DFT results

r²SCAN gives monoclinic Hf4Cr3K2Si3O24 in C2 a high-frequency relative permittivity of 3.38, a min. optical phonon freq. of 21 cm⁻¹, a wavenumber of the highest vibrational mode at the Brillouin zone center with TO–LO splitting of 1094 cm⁻¹, a maximum principal value of the hafnium Born effective charge tensor of 6.57 e and a maximum principal refractive index n_max of 1.85.

HSE gives orthorhombic tungsten dioxide in Pmn21 a volume per atom of 11.0 Å^3/atom. In experiments on WO2 (P21/c), the volume is 11.09 Å³/atom (diffraction).

PBE0 predicts that cubic ZrSr2GeO6 in Fm-3m has a net magnetization of 0.00 μB per atom.

r2SCAN+D4 predicts that monoclinic Hf2TeO6 in P21/c has a ρ of 8.64 g/cm3 and a formation energy with respect to competing phases of 40 meV atom⁻¹.

AMSET (on r2SCAN's bands) predicts that tetragonal Bi12GeO20 in I-4 (wavelength: 248, thickness: 2000, diameter: 50, bias: 3, gap: HSE06, bands: semilocal, permittivity: 40) (remark: with an input set by hand; without piezoelectric scattering) has a μn (photodiode) of 2.2 cm2/V·s and a hole drift mobility in the photodiode of 1.3 cm2/V·s.

HSE predicts that monoclinic CuTeSeBr in P21/c has a theoretical Eg (direct) of 1.88 eV.

r²SCAN predicts that monoclinic monocalcium aluminate in P21 has a low-frequency dielectric constant of 8.7.

optB86b-vdW gives orthorhombic Rb6O in Cmmm an E_f of -0.46 eV/atom.